## PbTlLi₂ in No. 225
DFT (LDA) results
remark: doubtful
density of states within about 0.2 eV of the Fermi level: 0.496 states/eV per atom
mean Fermi velocity: 9.820 10⁵ m/s

## wurtzite SiGe in No. 186, uniaxial strain ∥ [1-100]: -1%
GW (G0W0@PBEsol) results
calculated smallest direct gap: 0.951 eV

## wurtzite InP in P63mc, +1% uniaxial strain along [0001]
HSE06@PBE results
calculated smallest direct gap: 1.217 eV
experiment: InP (P63mc): band gap 1.42 eV (nanostructure, 300 K, photoluminescence)

## galena (PbS) in No. 225
rev-vdW-DF2 results
hole mass (harmonic mean over directions): 0.132 m_e
experiment: hole mass 0.1 m_e (approximate)

## HfNbC2 in Fd-3m
DFT-r2SCAN results
remark: doubtful: it includes the strain energy of another functional's geometry
energy of formation: -0.96 eV/atom

## Ba2CoMoO6 in Fm-3m
vdW-DF-cx results
remark: not the ground state
calculated band gap: 0.00 eV

## Be2ZnF6 in C222, +2.4% biaxial strain in the (001) plane
DFT-r2SCAN results
volume: 15.0 Å³/atom

## PtHfSSe₃, atomically thin sheet
HSE06@PBE results
remark: doubtful
electron affinity: 4.60 eV

## Ti₂ZrPb₃O₉ in No. 99
DFT-PBEsol results
hole mass (harmonic mean over directions): 0.498 m_e

## Ti₂ZrBa₃O₉ in No. 99, ε_biax = -1% in the (001) plane
SCAN results
volume: 13.4 Å³/atom

## alpha-CsCl, at a pressure of 2 GPa
DFT-PBEsol results
lattice constant a: 3.957 Å
density: 4.513 g/cm³
mean distance to the nearest neighbour: 3.426 Å
shortest distance from Cl to its first shell of neighbours: 3.426 Å
longest distance from Cl to its first shell of neighbours: 3.426 Å
change in volume: -8.210 %
experiment: CsCl (CsCl type, Pm-3m) at ambient pressure: a = 4.11 Å (form stable below 445 C); CsCl (Pm-3m) at ambient pressure: density 3.988 g/cm³ (single crystal, 298 K)

## W₂C in No. 60
PET-OMAD-S (machine-learned potential) results
shear modulus (Hill average): 132.8 GPa
Young's modulus (Hill average): 351.1 GPa
Poisson's ratio (Hill average): 0.322
longitudinal speed of sound in a polycrystal: 5.449 km/s
transverse speed of sound in a polycrystal: 2.792 km/s
elastic Debye temperature: 402.9 K
experiment: W2C (P-31m): Poisson's ratio 0.286 (polycrystal); W2C (phase not stated): Debye temperature 330 K; W2C (β): Young's modulus 420 GPa

## CdZnF4, sheet, +3.6% uniaxial strain along a shortest lattice vector
PET-OMat-S (machine-learned potential) results
energy relative to the unstrained cell: 4.400 meV/atom
uniaxial stress, positive in tension: 1.196 N/m

## Pb2ZrTiO6 in P4mm
DFT-PBE results
remark: doubtful: it includes the strain energy of another functional's geometry
energy of formation: -2.38 eV/atom

## Al2AsSb in P3m1
PBEsol0 results
calculated smallest direct gap: 1.768 eV

## CoPtAl2 in P2/m, +2.25% shear strain between [100] and [010]
DFT-r2SCAN results
calculated band gap: 0.00 eV